| Compound | Space group | Case | Theory | Remark | Result | experiment |
|---|---|---|---|---|---|---|
| InAl3O6 | R3 | - | DFT-PBEsol | - | Debye characteristic temperature from elastic data 747.6 K | - |
| ZnAl2CGe | P3m1 | external pressure of 8 GPa | DFT-PBEsol | - | density of states N(E) averaged over approximately E_F ± 0.2 eV 0.366 states/eV per atom | - |
| WSnS4 | Pmma | -0.5% uniaxial strain along [010] | DFT (LDA) | doubtful | density of states N(E) averaged over approximately E_F ± 0.4 eV 0.336 states/eV per atom | - |
| CaBi2SnO6 | R-3 | +1.5% (0001) biaxial strain | PBE+D3(BJ) | - | energy relative to the unstrained structure 4.572 meV/atom; mean in-plane stress (negative in compression) 3.098 GPa | - |
| Ga2AlAs3 | Imm2 | +0.8% uniaxial strain along [010] | DFT-PBEsol | - | directionally averaged hole effective mass (harmonic mean) 0.094 m_0 | - |
| Cu2CdZnO4 | Cm | - | DFT-PBE | - | density 5.890 g/cm³; mean nearest-neighbor separation 1.998 Å; length of lattice vector a 12.18 Å; b lattice parameter 3.341 Å; lattice parameter c 5.706 Å; β angle of the conventional unit cell 116.4 ° | - |
| cubic Sr2NiWO6 | Fm-3m | - | PBE0 | - | max. atomic spin moment m_s 1.735 μ_B | Sr2NiWO6 (I4/m): ordered moment = 1.9 μB (for Ni, give or take 0.2, at 1.5 K, by neutron diffraction, on a powder) |
| γ-Cu3Sn | Fm-3m | - | DFT-PBEsol | - | density 9.238 g/cm³; mean nearest-neighbor separation 2.624 Å; length of lattice vector a 6.059 Å; mean Cu-site bond distance (CN = 8) 2.624 Å | a = 6.117 Å (D0_3); Cu3Sn (orthorhombic Cu3Ti type, Pmmn): density = 8.9 g/cm³ |